rSCAN predicts that hexagonal ruthenium monosilicide (RuSi) (space group P-6m2) has a cell volume per atom of 13.3 Å3/atom. PBEsol predicts that hexagonal InAgBa6 (space group P-6m2) (external pressure of 1.5 GPa) (remark: doubtful) has a cell volume per atom of 38.2 Å3/atom. PBEsol predicts that Au (space group Fm-3m) has a cell volume per atom of 17.0 Å3/atom. Measurements on it find a volume of 16.96 Å³/atom (diffraction). GFN1-xTB (tight binding) predicts that monoclinic SnSi5Ge6 (space group C2) ((010) plane strained biaxially by +1%) has a cell volume per atom of 24.0 Å3/atom. PET-MAD-S 1.6+D3(BJ) (machine-learned potential) gives demicheleite-(Br) (bismuth sulfobromide) ((010) plane strained biaxially by +1%) a cell volume per atom of 27.9 Å3/atom. In experiments on unstrained BiSBr (Pnma), the volume is 26.00 Å³/atom (diffraction). PBEsol predicts that monoclinic PtCoSi2 (space group P2_1) ((010) plane strained biaxially by +0.75%) has a cell volume per atom of 12.6 Å3/atom. RPBE predicts that B2 RuHf has a cell volume per atom of 17.4 Å3/atom. In the lab, it shows a volume of 16.77 Å³/atom (diffraction). PBEsol gives LaSc (space group P4/mmm) (-1% biaxial strain in the (001) plane) a cell volume per atom of 28.4 Å3/atom.